First-principles data

Compound & Symmetry & Theory & Result & expt. \\
\hline
Na2ZnGe2S6 & Cc & optB88-vdW & calculated band gap 2.12 eV & band gap 3.25 eV \\
GdVO4 & I4_1/amd & BEEF-vdW & incompressibility 114 GPa & bulk modulus 114.6 GPa (powder, ultrasonic measurements) \\
filled skutterudite PrRu4P12 & - & r2SCANh & mean atomic volume 15.4 Å³/atom & - \\
K2Ce(PO4)2 & I4_1/amd & GGA-PBEsol & mean atomic volume 16.0 Å³/atom & volume 15.86 Å³/atom (diffraction) \\